## Hf3ZrSe8 (R-3m, no. 166)
DFT-PBEsol results
remark: doubtful: it includes the strain energy of another functional's geometry
enthalpy of formation: -1.32 eV per atom

## Ni3InSn3 (Cm), on the lattice of Ni3PdSn3
DFT-PBEsol results
N(E) within ~0.2 eV of EF: 0.420 states/eV per atom

## SiBi4Se7 (P-3m1, no. 164), (0001) plane strained biaxially by -4.5%
r2SCAN+rVV10 results
total energy per atom referenced to zero strain: 35.30 meV/atom
mean in-plane stress (negative in compression): -4.776 GPa

## Cd5SSeTe3 (R3m, no. 160), R3m-type order, 7% pairs of dissimilar atoms
DFT-r2SCAN results
mean atomic volume: 31.9 Å3/atom

## Sc5SiSeS3 (Cm, no. 8)
DFT (LDA) results
computed bandgap energy: 0.00 eV

## WMoS3Se, sheet, +2% uniaxial strain in its plane, at right angles to a shortest lattice vector, other dimensions held
Stillinger-Weber (force field) results
lowest zone-center optical phonon frequency (negative if imaginary): 129.0 1/cm

## Ga4C2SSe (I-4, no. 82), at the lattice parameters of Al4C2SSe
optB88-vdW results
harmonic average of the effective mass of holes over crystal directions: 0.296 mₑ

## Ag2Al2S3Te (C2, no. 5), +0.8% uniaxial deformation along [001]
evGW0@r2SCAN results
computed minimum direct band gap: 2.922 eV

## Tl4MnSnF12 (R-3m), at 6 GPa
PET-OMat-S (machine-learned potential) results
mean atomic volume: 15.6 Å3/atom

## TiMo2TaS8 (P-6m2)
rev-vdW-DF2 results
mean atomic volume: 18.5 Å3/atom

## NaLiCa2Br6 (R3, no. 146)
DFT-HSE06 results
computed bandgap energy: 5.85 eV

## NpP (P63/mmc, no. 194)
DFT-HSE06 results
N(E) within ~0.2 eV of EF: 0.240 states/eV per atom
spin polarisation near the Fermi level: 74.36 %
largest single-site spin moment (m_max): 3.519 μB
expt.: NpP (NaCl type, Fm-3m): ordered moment = 1.8 μB (for Np, smaller of two moments in 3+3- structure)

## C28H20N2O2S2 (P21/c, no. 14), at a pressure of 2 GPa
r2SCAN+D3(BJ) results
mean atomic volume: 8.8 Å3/atom
expt.: C28H20N2O2S2 (P21/c) at ambient pressure: volume = 10.08 Å³/atom (123 K, diffraction)

## CaZrSe3 (Pnma, no. 62)
DFT-r2SCAN results
enthalpy of formation: -1.80 eV per atom

## TiPt5P (P4/mmm, no. 123), (001) plane strained biaxially by +2%
DFT-r2SCAN results
strain perpendicular to the (001) plane: -2.176 %

## CoRuAl (P3m1)
DFT-PBEsol results
net magnetic moment μ: 0.48 μ_B/atom

## CsLaGe2O6 (P4/mmm, no. 123)
vdW-DF-cx results
computed bandgap energy: 0.00 eV

## Zr4SnS10 (C2/m, no. 12)
BEEF-vdW results
computed bandgap energy: 0.82 eV

## YAlCO (R-3m, no. 166)
DFT-PBEsol results
elastic stiffness constant C33: 274.1 GPa
elastic stiffness constant C44: 112.3 GPa
isotropic Poisson ratio (VRH): 0.227
vL (polycrystal): 8.236 km s⁻¹
shear sound speed (polycrystalline): 4.897 km s⁻¹
Debye temperature (elastic): 683.4 K

## Ag2CdSiS4 (I-42m, no. 121)
LC-ωPBE results
computed bandgap energy: 7.18 eV
expt.: Ag2CdSiS4 (Pmn21): band gap = 2.56 eV (powder, diffuse reflectance)

## Li2GeSe3 (Cm, no. 8)
DFT-PBEsol results
remark: doubtful: the gap is so narrow that the bands may be crossed or inverted
computed minimum direct band gap: 0.033 eV

## V2Bi5O12 (C2/m, no. 12), spins antiparallel between neighbouring (110) planes
HLE17 results
net magnetic moment μ: 0.05 μ_B/atom

## calcium ferrite-type CaAl2O4 (Pnma, no. 62), at a pressure of 4 GPa
DFT-HSE06 results
computed bandgap energy: 6.78 eV

## NpIn3 (Pm-3m, no. 221)
DFT-PBEsol results
Debye temperature (elastic): 246.5 K

## Pt8Cu (I4/mmm, no. 139)
DFT-r2SCAN results
elastic stiffness constant C33: 335.5 GPa
elastic stiffness constant C44: 97.69 GPa
isotropic Poisson ratio (VRH): 0.362
vL (polycrystal): 4.273 km s⁻¹
shear sound speed (polycrystalline): 1.986 km s⁻¹
Debye temperature (elastic): 270.6 K

## HfCr2C2 (R-3m)
MS-PBEl results
remark: doubtful: it includes the strain energy of another functional's geometry
enthalpy of formation: -0.10 eV per atom

## Hf2ZrN2 (R3m)
r2SCAN-L results
power reflection coefficient at 589 nm: 50.25 %
real part of the complex refractive index at 589 nm: 2.746
k at 589 nm: 2.836
real part of the complex refractive index at 193 nm: 2.236
k at 193 nm: 2.009

## Co2Ir3Al4 (Pmmm, no. 47), uud state
DFT-PBEsol results
average nearest-neighbor distance: 2.485 Å

## CoPd4In5 (P4/mmm, no. 123)
DFT-r2SCAN results
remark: doubtful: it includes the strain energy of another functional's geometry
enthalpy of formation: -0.41 eV per atom

## C4H8N10O8 (P-1, no. 2), at a pressure of 3 GPa
HSEsol results
computed bandgap energy: 3.60 eV

## rock-salt GaTe (Fm-3m)
MACE-MPA-0 (machine-learned potential) results
mean atomic volume: 25.9 Å3/atom
expt.: GaTe (C2/m): volume = 29.94 Å³/atom (diffraction)

## HgZn3S4 (R3m, no. 160)
GAM results
mean atomic volume: 22.4 Å3/atom